Simulation summary

* wurtzite-derived MgGeN₂: DFT (LDA) average volume per atom 11 Å^3/atom
* manganese titanium chloride MnTiCl₆, free-standing 2D crystal: PBE+D2 net spin moment 0.6 Bohr magnetons per atom
* cadmium mercury sulfide CdHg₂S₃ [P3m1, trigonal]: MACE-MPA-0 (machine-learned potential) bulk modulus B_0 49 GPa
* copper magnesium sulfide CuMgS₂ [P6̄m2, hexagonal]: MACE-MPA-0 (machine-learned potential) average volume per atom 20 Å^3/atom
* GeSiN2O [Cm], -3% uniaxial strain along [010]: HSE06@PBE calculated lowest direct bandgap 4.952 eV
* α-Ti: DFT-PBEsol average DOS within approximately ±0.2 eV of the Fermi level 1.070 states/eV per atom, mean Fermi velocity ⟨v_F⟩ 2.738 10⁵ m/s, polarization-averaged intraband plasma energy 3.954 eV, bare in-plane plasma frequency ω_p,ab 3.913 eV, c-axis Drude plasma frequency 4.037 eV, direction-averaged ρλ 11.32 10⁻¹⁶ Ω m² [lab value: plasma energy = 2.52 eV (Drude fit by eye to infrared optical constants)]
* ordered Hf₀.₇₅Ti₀.₂₅N [Pm3̄m, cubic]: AM05 ΔE_f -1.9 eV/atom
* MgGeO₃ [Cm, monoclinic]: SevenNet-0 (machine-learned potential) average volume per atom 11 Å^3/atom [lab value: MgGeO3 (C2/c): volume = 10.88 Å³/atom (293 K, diffraction)]
* BaSrMg4Bi4 [P-3m1], +2.4% uniaxial strain along [1-100], other dimensions held: DFT-PBEsol (remark: doubtful: the gap is so narrow that the bands may be inverted) electron effective mass m* 0.03 mₑ
* WBC [P-6m2]: DFT (LDA) ΔE_f 0.6 eV/atom
* TiNbN2 [P4/mmm]: rSCAN (remark: doubtful) mean Fermi velocity ⟨v_F⟩ 7.759 10⁵ m/s
* hafnium zirconium vanadium oxide Hf₂ZrVO₈ [Cmmm, orthorhombic], -3.6% (001) biaxial strain: DFT-r2SCAN unit-cell edge length a 6.446 Å, length of lattice vector b 6.485 Å, unit-cell parameter c 6.513 Å, calculated density 7.650 g/cm3, average nearest-neighbour interatomic distance 1.963 Å, shortest Zr nearest-neighbour distance 2.007 Å
* strontium gold carbide Sr₂AuC [Cmcm, orthorhombic]: PET-MAD-S 1.6 (machine-learned potential) (remark: doubtful: it relaxed to a cell whose proportions differ from the given one's by over 8%) ΔE_f 0.1 eV/atom
* Zn₂SnGeO₆ [R3, rhombohedral], +0.75% (101̄0) biaxial strain: DFT-PBE electron effective mass m* 0.19 mₑ
* SnGe4S3Te2 [R3m], -1.5% uniaxial strain along [1-100]: rev-vdW-DF2 mean lateral strain ε_lat 0.563 %
* sodium manganese titanium oxide NaMnTi₃O₈ [Cm, monoclinic]: PBE+U net spin moment 0.3 Bohr magnetons per atom